Q: What does optB86b-vdW give for antifluorite Li2Se in Fm-3m?
A: The lattice constant a is 5.983 Å.
In experiments on Li2Se (Fm-3m), a = 6.002 Å (antifluorite).

Task: estimate the revPBE result for LaOs4Sb12 in Im-3.
Answer: lattice constant a 9.468 Å
Experiment gives LaOs4Sb12 (Im-3) a = 9.309 Å (filled skutterudite, powder X-ray diffraction).